First-principles data

tetragonal Ni1 Zn1 (space group P4/mmm), in the PdZn lattice / PET-OMat-S (machine-learned potential) / polycrystalline shear modulus in the Voigt-Reuss-Hill approximation 28.31 GPa / VRH Young's modulus 70.48 GPa / elastic stiffness constant C11 77.22 GPa / elastic stiffness constant C12 18.30 GPa / elastic stiffness constant C13 41.36 GPa / elastic stiffness constant C33 57.90 GPa
w-BN (space group P63mc), +3% uniaxial strain along [11-20] / HSE06@PBE / calculated direct band gap 9.541 eV; vs measured: BN (hexagonal (h-BN), P63/mmc): smallest direct gap 6.45 eV (film, doped, 300 K, photocurrent excitation spectroscopy)
cubic La2 Ni1 O6 Ti1 (space group Fm-3m) / PBEsol (remark: not the ground state) / atomic volume 11.6 Å3/atom
trigonal Hf1 N3 Zr2 (space group P-3m1) / SevenNet-l3i5 (machine-learned potential) / frequency of the lowest Γ-point optical mode (negative values denote imaginary frequencies) 102.8 cm⁻¹
BaSrAu10 (space group P6/mmm), +0.8% uniaxial strain along [0001] / WC / density of states within about 0.4 eV of the Fermi energy 0.350 states/eV per atom
CuAl5 (space group Amm2) / EAM (force field) (remark: doubtful: it relaxed to a cell whose proportions differ from the given one's by over 8%) / atomic volume 16.2 Å3/atom
monoclinic ordered Cd0.125Hg0.25Zn0.625Se (space group Pm), in the CdHg2Zn5S8 lattice / LDA / average distance from each atom to its closest neighbor 2.341 Å / mean Se-site bond distance (CN = 4) 2.395 Å
rhombohedral Al1 In1 Se3 (space group R3c) / PBE0 (remark: doubtful: the step to a band edge, which was taken from another method's bands, may not hold here) / calculated E_gap 1.43 eV